Computed values

PET-OMat-S+D3(BJ) (machine-learned potential) gives beta-germanium(IV) nitride a volume of 12.5 Å³ per atom. HSE06+D3(BJ) predicts that MgSiN2 (P3m1) has a calculated band gap of 2.74 eV. Experiment gives MgSiN2 (wurtzite-type superstructure, orthorhombic, Pna21) a band gap of 5.6 eV (powder, X-ray absorption and emission spectroscopy).